Calculated properties

With HSE06+D3, we obtain for Mo3WSe8 (space group Pm) a volume of 20.2 Å³ per atom.
Calculations on Al$_{3}$Co$_{2}$Nb$_{3}$ (space group P-62m) with DFT (r2SCAN) yield a volume of 15.4 Å³ per atom.
Calculations on HfSSe$_{3}$Ti (space group Pm) with rev-vdW-DF2 yield a volume of 22.5 Å³ per atom.
With DFT (r2SCAN), we obtain for Hg$_{2}$S$_{7}$Zn$_{5}$ (space group I-4m2) a volume of 21.2 Å³ per atom.
Calculations on Rb$_{4}$SeTe$_{3}$ (space group Pm) (under biaxial strain of +3% in the (001) plane) with PET-OMAD-S+D3(BJ) (machine-learned potential) yield a volume of 34.3 Å³ per atom.
With PET-MAD-S 1.6 (machine-learned potential), we obtain for Nb$_{2}$Pt$_{3}$ (space group Immm) a volume of 16.1 Å³ per atom.
Calculations on B$_{4}$CCl$_{6}$O (space group R3m) (at 1 gigapascals) with rVV10 yield a volume of 19.5 Å³ per atom. As measured, B4CCl6O (R3m) at ambient pressure has a volume of 22.69 Å³/atom (292 K, diffraction).
With GFN1-xTB (tight binding), we obtain for Pd$_{7}$Tl (space group Fm-3m) a volume of 16.5 Å³ per atom.
Calculations on Cr$_{2}$IrO$_{8}$Sb (space group Cmmm) with MACE-MPA-0 (machine-learned potential) yield a volume of 11.0 Å³ per atom.
Calculations on BiScSe$_{3}$ (space group P2$_{1}$/m) with SevenNet-l3i5 (machine-learned potential) yield a volume of 29.1 Å³ per atom.
Calculations on Au3B2 (space group Imma) with DFT-PBEsol yield a volume of 13.9 Å³ per atom.
Calculations on GaRh$_{3}$ (space group Fm-3m) with DFT (r2SCAN) yield a volume of 14.1 Å³ per atom.
Calculations on CaP$_{2}$SrZn (space group Cmc2$_{1}$) with DFT (r2SCAN) yield a volume of 23.4 Å³ per atom.
With DFT-PBEsol, we obtain for Al$_{8}$Sn (space group I4/mmm) a volume of 17.4 Å³ per atom.
With rVV10, we obtain for C6H8N2 (space group P21/c) a volume of 8.6 Å³ per atom. Experimentally, it has a volume of 9.55 Å³/atom (294 K, diffraction).
Calculations on CrO$_{6}$W (space group P4/nmm) with PET-OMAD-S (machine-learned potential) yield a volume of 14.0 Å³ per atom.
With GFN1-xTB (tight binding), we obtain for Mo$_{3}$NbSe$_{8}$ (space group P-6m2) (remark: doubtful: it relaxed to a cell whose proportions differ from the given one's by over 8%) a volume of 19.2 Å³ per atom.
Calculations on Ca$_{2}$In$_{3}$O$_{8}$Sc (space group Cm) with DFT (r2SCAN) yield a volume of 12.4 Å³ per atom.
With SevenNet-0 (machine-learned potential), we obtain for V4AgAuS8 (space group Cm) (at 4.5 GPa) a volume of 18.1 Å³ per atom.
With MACE-MPA-0 (machine-learned potential), we obtain for As$_{2}$Ga$_{3}$LiSe$_{2}$ (space group P-4m2) a volume of 23.8 Å³ per atom.
Calculations on ZrTa4Mo (space group Amm2) (+3% biaxial strain in the (010) plane) with DFT-PBEsol yield a volume of 18.2 Å³ per atom.
With DFT-PBEsol, we obtain for Ti3B2O (space group C2/m) a volume of 10.5 Å³ per atom.
Calculations on In$_{2}$Ir (space group Fddd) (under biaxial strain of -3% in the (001) plane) with hybrid DFT (HSE06) yield a volume of 19.1 Å³ per atom.
With PET-OMat-S (machine-learned potential), we obtain for beta-CCuNS (space group P6$_{3}$mc) (uniaxial strain ∥ [1-100]: -0.8%) a volume of 17.5 Å³ per atom. In experiments on unstrained CCuNS (Pbca), the volume is 16.53 Å³/atom (diffraction).